First-principles data

crystal; space group; method; volume [Å³ per atom]; experiment
FeB-type MnB; Pnma; r2SCAN meta-GGA; 8; volume 8.59 Å³/atom (300 K, diffraction)